First-principles data

Co2Cu [I4/mmm, No. 139]
functional: EAM (force field)
volume: 11 Å³ per atom

MoSeTe [P-3m1, No. 164]
functional: rev-vdW-DF2
volume: 23 Å³ per atom

VW2Si6 [Immm]
functional: PET-OMat-S (machine-learned potential)
volume: 13 Å³ per atom

W3MoTe3Se5 [Pm, No. 6]
functional: PBE+D3(BJ)
volume: 22 Å³ per atom

Hf2Si2PCl [P4mm]
functional: PBE
volume: 17 Å³ per atom

In2Al2N3P [Cm, No. 8]
functional: PBEsol
volume: 15 Å³ per atom

VWCo2Si2 [Pmc21, No. 26]
functional: PET-OMat-S (machine-learned potential)
volume: 12 Å³ per atom

Te-I
functional: PBEsol
volume: 32 Å³ per atom
measured: volume = 33.94 Å³/atom (diffraction)

K3RbSeS4 [R3m]
functional: PBE
volume: 33 Å³ per atom

SiSnO4 [Cmmm]
functional: PBE
volume: 10 Å³ per atom

Sn2SiGeO8 [Imm2]
functional: LDA
volume: 10 Å³ per atom

Cs2MgTiBr6 [P-3m1, No. 164]
functional: SCAN
volume: 32 Å³ per atom